Simulation summary

## 2H-stannic sulfide
HSE06 results
computed minimum vertical gap between the valence and conduction bands: 2.74 eV
experiment: smallest direct gap = 2.88 eV (optical measurement)

## monoclinic titanium chromium carbide Ti₃CrC [#12]
r²SCAN results
formation enthalpy: -0.32 eV/atom

## cubic lithium beryllium titanium fluoride LiBeTiF₇ [#198]
a learned potential, quasi-harmonic to first order, on a structure that the potential relaxed and DFT didn't results
direction-averaged linear CTE at 300 K (MLIP): 0.0 10⁻⁶/K
mean α_L (ML potential, 300–1000 K): 2.8 10⁻⁶/K
mean Grüneisen constant at 300 K using a machine-learned force field: 0.00
(∂P/∂T)_V at 300 K from a machine-learned interatomic potential: 0.00 MPa/K
α_a(300 K) from a machine-learned interatomic potential: 0.0 10⁻⁶/K
linear thermal expansion coefficient along the b axis at 300 K from a machine-learned potential: 0.0 10⁻⁶/K

## trigonal manganese cobalt iridium boride MnCo₄Ir₂B₅ [#164]
r²SCAN results
mass density: 10.48 g/cc
E_hull (compound itself excluded from the hull): 229 meV per atom
cohesive energy (E_coh): 5.70 eV/atom
total density of states (TDOS) at E_F: 0.37 per eV per atom

## orthorhombic cobalt iron vanadium oxide CoFeVO₅ [#62]
r²SCAN results
V/N: 12.5 Å³ per atom

## rhombohedral strontium tin tungsten oxide Sr₂SnWO₆ [#148]
r²SCAN results
net magnetic moment μ: 0.00 μ_B/atom

## trigonal manganese rhodium sulfide Mn₂Rh₂S₅ [#156]
r²SCAN+rVV10 results
formation enthalpy: -0.82 eV/atom

## monoclinic GeH₄K₄N₂O₃ [#14]
r²SCAN results
net magnetic moment μ: 0.00 μ_B/atom

## hexagonal aluminum titanium nitride AlTi₃N₅ [#194]
r²SCAN results
mass density: 4.07 g/cc
E_hull (compound itself excluded from the hull): 185 meV per atom
cohesive energy (E_coh): 6.13 eV/atom

## trigonal potassium osmium niobium oxide K₃OsNb₂O₉ [#164]
HSE06 results
computed minimum vertical gap between the valence and conduction bands: 1.58 eV

## monoclinic ErO₆SeY [#14]
r²SCAN+rVV10 results
mass density: 6.27 g/cc
E_hull (compound itself excluded from the hull): -3 meV per atom

## orthorhombic yttrium tantalum nitride YTaN [#63]
r²SCAN results
mass density: 9.67 g/cc
E_hull (compound itself excluded from the hull): 182 meV per atom
cohesive energy (E_coh): 6.75 eV/atom
total density of states (TDOS) at E_F: 0.41 per eV per atom